Computed values

Q: What does PET-OMAD-S (machine-learned potential) give for TaNb2C3 (Immm, No. 71) ((001) biaxial strain, ε = +1%) (remark: without LO-TO splitting)?
A: The highest zone-center phonon is 635 cm⁻¹.

Q: What does PET-OMAD-S (machine-learned potential) give for ilmenite sodium metaantimonate ((0001) biaxial strain, ε = +2.4%) (remark: without LO-TO splitting)?
A: The highest zone-center phonon is 606 cm⁻¹.

Task: estimate the PET-MAD-S 1.6 (machine-learned potential) result for PdAu (R-3m) (+2.4% biaxial strain in the (0001) plane) (remark: without LO-TO splitting).
Answer: highest zone-center phonon 193 cm⁻¹

Task: estimate the DFT (PBEsol) result for ScInGaN3 (P3m1) (remark: without LO-TO splitting).
Answer: highest zone-center phonon 617 cm⁻¹

Q: What does DFT (PBEsol) give for wurtzite magnesium monosulfide (+1.6% biaxial strain in (0001), no Poisson relaxation) (remark: without LO-TO splitting)?
A: The highest zone-center phonon is 321 cm⁻¹.
When unstrained MgS (Fm-3m) is measured, the highest zone-centre phonon is 240 cm⁻¹ (infrared spectroscopy).

Task: estimate the MACE-MPA-0 (machine-learned potential) result for CaF2-type cobalt disilicide (remark: without LO-TO splitting).
Answer: highest zone-center phonon 316 cm⁻¹

Task: estimate the SevenNet-0 (machine-learned potential) result for Pd8Ta3Si (P-6m2, No. 187) (remark: without LO-TO splitting).
Answer: highest zone-center phonon 221 cm⁻¹

Task: estimate the DFT (PBEsol) result for YAl2N3 (P3m1, No. 156) (remark: without LO-TO splitting).
Answer: highest zone-center phonon 773 cm⁻¹

Task: estimate the DFT (PBE) result for ordered Cd0.5Zn0.5S0.5Se0.5 (Pmm2, No. 25) (remark: without LO-TO splitting).
Answer: highest zone-center phonon 255 cm⁻¹

Task: estimate the DFT (PBE) result for ordered W0.5Mo0.5N (P-3m1, No. 164) (remark: without LO-TO splitting).
Answer: highest zone-center phonon 600 cm⁻¹

Q: What does GFN1-xTB (tight binding) give for ordered Sn0.2Si0.8C (P3m1, No. 156) (remark: without LO-TO splitting)?
A: The highest zone-center phonon is 864 cm⁻¹.

Task: estimate the Tersoff (force field) result for ordered Si0.25Ge0.75 (P-4m2, No. 115) (+3.6% biaxial strain in (001), no Poisson relaxation) (remark: without LO-TO splitting).
Answer: highest zone-center phonon 402 cm⁻¹

Q: What does MACE-MPA-0 (machine-learned potential) give for W2MoSi6 (C222, No. 21) (remark: without LO-TO splitting)?
A: The highest zone-center phonon is 430 cm⁻¹.

Q: What does DFT (r2SCAN) give for fluorite-type magnesium difluoride (remark: without LO-TO splitting)?
A: The highest zone-center phonon is 408 cm⁻¹.
When MgF2 (rutile, P42/mnm) is measured, the highest zone-centre phonon is 511.2 cm⁻¹ (single crystal, 300 K, Raman spectroscopy).

Q: What does PET-OMat-S (machine-learned potential) give for RuMn3Te8 (R-3, No. 148) (remark: without LO-TO splitting)?
A: The highest zone-center phonon is 302 cm⁻¹.

Q: What does MACE-MPA-0 (machine-learned potential) give for Pb2ZrSnO6 (P4mm) (remark: without LO-TO splitting)?
A: The highest zone-center phonon is 683 cm⁻¹.